According to r2SCAN meta-GGA, 4.5×10²⁰ cm⁻³ Ge-doped SiC (polytype 3C, F-43m, Si-site dopant fraction 0.926%) (periodic array of neutral dopants, at the undoped r2SCAN lattice, site symmetry -43m) (remark: not checked against measurements) has a mean nearest-neighbor distance of Ge of 1.959 Å, a displacement of Ge from the lattice site of 0.00 Å and a mean nearest-neighbor distance of the replaced atom in the undoped host of 1.887 Å.

According to r²SCAN+rVV10, the band of the Si-O stretch of O bonded to Hf and Si (mixed with the Hf-O stretch of O bonded to Hf and Si; one mode per cell) at the reacting site before the step O-HfCl3* + NH3 → O-HfCl2(NH2)* + HCl (earlier: HfCl4 binds at O-H and loses Cl as HCl) on α-cristobalite SiO2(101) with 4.9 single silanols per nm² (1.6 nm² cell) (remark: such values missed their lab check in r2SCAN+rVV10) has a harmonic wavenumber of 1029 cm-1 and a harmonic wavenumber with D in place of H of 1031 cm-1.

According to r2SCAN meta-GGA, Co in an interstitial position in orthorhombic tantalum(V) nitride (remark: this charge state isn't settled) has a distance from the Co atom to its nearest neighbour, N (charge +2) of 1.96 Å.

According to r²SCAN+rVV10, lanthanum- and gallium-doped Pca2_1 ZrO₂ with the two dopants on 6.25% and 6.25% of the cation sites respectively and 3.12% of the O sites vacant for charge compensation (stress-free, one quasi-random Zr28La2Ga2O62 cell, single domain, axis 1 the long one and 3 along the polarization as counted from fluorite) (remark: the polar phase is strongly distorted) has a clamped-ion piezoelectric constant e33 of 0.44 C/m², an internal-strain part of the piezoelectric constant e33 of -1.37 C/m² and a clamped-ion elastic constant C33 of 420 GPa.

According to r²SCAN+rVV10, Ba-substituted polar orthorhombic ZrO₂ with Ba on 3.12% of cation sites and 1.56% of the O sites vacant to compensate it (clamped to the polar phase's (111) plane at 0% biaxial strain, in its own lowest orientation, one quasi-random Zr31BaO63 cell) has a volume per cation site of 34.20 Å³ and a mean in-plane stress (positive if tensile) of -0.2 GPa.

According to GGA-PBEsol, copper diffusing along a symmetric Σ3 (112)[11̄0] tilt boundary in FCC aluminum (remark: the same calculation in r2SCAN missed its lab check) has an activation energy including any defect formation (along [1-10]) of 0.67 eV and an activation energy including any defect formation (along [11-1]) of 1.30 eV.

According to HSE06+D3(BJ)//r²SCAN+rVV10, a 4-atom Sb cluster on bare α-Al2O3(0001) (lowest form found, unreacted with the surface) (remark: the same calculation in r2SCAN+rVV10 missed its lab check) has a binding energy per atom against isolated adatoms (positive if bound) of 1.49 eV, a binding energy per atom against free atoms (positive if bound) of 2.67 eV and an energy to split into adsorbed clusters of 2 and 2 atoms of 1.69 eV.

At the r²SCAN+rVV10 level, H2 adsorbed on bare WC(0001), ending in W (0.88 nm² cell) shows a change in the cell's dipole moment on adsorption (positive if its positive end points outward) of 0.09 e Å, a change in work function on adsorption of -0.19 eV, a zero-point correction to the adsorption energy of 0.12 eV and a harmonic entropy of adsorption (250 °C, 1 bar) of -106 J/(mol K).

At the harmonic transition-state theory on optB88-vdW//rev-vdW-DF2 level, Al(C₂H₅)₃I(a) → Al(C₂H₅)₂I(a) + C₂H₅(a) at the Al-terminated Al₃Ta(110) surface (remark: the same calculation in rev-vdW-DF2 missed its lab check on barriers; the saddle is mainly another motion than the bond's breaking) shows a log10 of the forward rate constant in s⁻¹ (200 °C) of 8.6, a log10 of the forward rate constant in s⁻¹ (300 °C) of 9.4, a log10 of the forward rate constant in s⁻¹ (400 °C) of 9.9 and a log10 of the backward rate constant in s⁻¹ (300 °C, per site at unit coverages) of 5.4.

According to HSE06-D3(BJ)//r²SCAN+rVV10, the reaction Mg* + F* + Hacac(g) → Mg(acac)* + HF(g) at a top Mg atom (originally bonded to 5 F) on (110) surface of MgF₂ (1.58 nm² cell) (remark: not checked against measurements) has a reaction energy of the ligand's uptake of -0.45 eV.

At the PBE0-D3(BJ)//ωB97X-D3(BJ) level, the gas-phase dissociative ionization e⁻ + BH(NEt2) → BH⁺ + NEt2 + 2 e⁻ (remark: not checked against measurements) shows a thermochemical threshold energy at 0 K of 14.36 eV.

At the B2GP-PLYP-D3(BJ)//ωB97X-D3(BJ) level, the gas-phase dissociative electron attachment e⁻ + n-C4H10 → nBu⁻ + H (parent molecule: butane) (remark: not checked against measurements) shows a thermochemical threshold energy at 0 K of 4.31 eV.

According to r²SCAN+rVV10 on rev-vdW-DF2 geometries, an ordered monolayer of the phosphonic acid C12H11O3P (R-PO(OH)2 → RPO3H* + ½ H2, R = biphenyl-4-yl) on bare W(110) (4.04 molecules per nm², 2 per cell) (remark: this kind of calculation missed its lab check; such changes were mostly too negative) has a change in work function on coating of -3.03 eV.

According to HSE06 hybrid DFT, Si in an interstitial position in zinc blende aluminum antimonide (remark: a lower state may be missing; spin-orbit coupling matters here, and is left out; this method missed its lab check) has a transition level above valence band (0/-2) of 1.42 eV and a transition level below conduction band (0/-2) of 0.33 eV.

According to r²SCAN on HSE06 geometries, a pair made of N substituting for O and N substituting for O in wurtzite zinc oxide (charge +1, spin 1/2, about C1 symmetry, nucleus: O with 4 Zn at 1.92 to 1.98 Å, 3.82 Å from the atom with the most spin) (remark: this charge is never the stable one; in a test radical the isotropic part was over 25% off the all-electron value) has an isotropic ¹⁷O hyperfine coupling a of -19.5 MHz and an axial ¹⁷O hyperfine coupling b (A∥ = a + 2b) of -2.82 MHz.

At the harmonic transition-state theory on RPBE//rev-vdW-DF2 level, the reaction SiH3N(C(CH3)(NCH(CH3)2))(CH(CH3)2)* → iPr-amd* + SiH3* on Si-terminated NiSi2(111) (iPr-amd: N,N'-diisopropylacetamidinate) (remark: the reactant is unbound in this method, so this means little) shows a log10 of the forward rate constant in s⁻¹ (200 °C) of 2.3, a log10 of the forward rate constant in s⁻¹ (300 °C) of 3.8 and a log10 of the forward rate constant in s⁻¹ (400 °C) of 4.8.

At the ωB97M-V without VV10//ωB97X-D3(BJ) level, gaseous TiF2(NH2) (name: amidodifluorotitanium) shows a dipole moment of 2.35 D.

According to scalar-relativistic PBE0, a free pair of neutral cobalt and iodine atoms (lowest electronic state found, head-on collision, by centre-of-mass energy) (remark: not checked against measurements) has a distance of closest approach (at 1 eV) of 1.833 Å, a distance of closest approach (at 3 eV) of 1.750 Å, a distance of closest approach (at 10 eV) of 1.583 Å, a distance of closest approach (at 30 eV) of 1.366 Å, a distance of closest approach (at 100 eV) of 1.096 Å and a distance of closest approach (at 300 eV) of 0.866 Å.

At the r²SCAN+rVV10 level, Lu on the Al site at the 180° domain boundary on the (101̄0) plane in wurtzite AlN (the zigzag inversion boundary IDB*, charge 0, one defect per 93 Å² of wall) shows a shortest bond of Lu (at its best place at the wall) of 2.10 Å, a Bader charge of Lu (at its best place at the wall) of 1.93 e, a shortest bond of Lu (in its preferred domain) of 2.10 Å and a Bader charge of Lu (in its preferred domain) of 1.92 e.

According to PBE0-D3(BJ), the gas-phase reaction SiCl3(NHiPr) → SiCl3 + NHiPr has a Si-N distance to the leaving ligand in the reactant of 1.673 Å, a total Wiberg-Mayer bond order to the leaving ligand of 0.91, a relaxed force constant of the bond that breaks of 516 N/m, a Bader charge on the leaving ligand in the reactant of -0.73 e and an electronic dissociation energy to unrelaxed fragments of 442 kJ/mol.

At the PBEsol on rescaled r²SCAN geometries level, an isolated [110] nanowire with a diameter of 0.43 nm, made of zirconium nitride [Fm3̄m] (4 atoms per repeat, as Zr2N2) shows a theoretical band gap of 0.20 eV. Experimentally, undoped ZrN (Fm-3m) has a band gap of 0 eV (a metal, no gap).

According to GGA-PBEsol, Ba-substituted polar orthorhombic ZrO₂ with Ba on 6.25% of cation sites and 3.12% of the O sites vacant to compensate it ((111) film at 0% biaxial strain, one quasi-random Zr30Ba2O62 cell, single domain, axis 1 the long one and 3 along the polarization as counted from fluorite) (remark: not checked against measurements) has an elastic constant C11 of 323 GPa, an elastic constant C22 of 301 GPa, an elastic constant C33 of 313 GPa, an elastic constant C23 of 100 GPa, an elastic constant C13 of 99 GPa and an elastic constant C12 of 121 GPa.

According to PBE0-D3(BJ)/SMD//B3LYP-D4 with 12 explicit outer waters, the reaction of [TaO(OH)₃(H₂O)₂] with C₂H₅NO₂ in water to give [TaO(C₂H₄NO₂)(OH)₂(H₂O)] and 2 H₂O (ligand, in any protonation state: glycinate) (remark: not checked against measurements, and ωB97M-V/SMD's mean absolute error on binding constants is 1.8 log units) has a log10 of the equilibrium constant at 25 °C of 3.5.

According to ωB97M-V//ωB97X-D3(BJ), dissociative electron ionisation of an isolated (CF₃)₂CHOH molecule into (CF₃)₂COH⁺, atomic hydrogen and 2 outgoing electrons (parent molecule: hexafluoroisopropanol) has a thermochemical threshold energy at 0 K of 12.72 eV.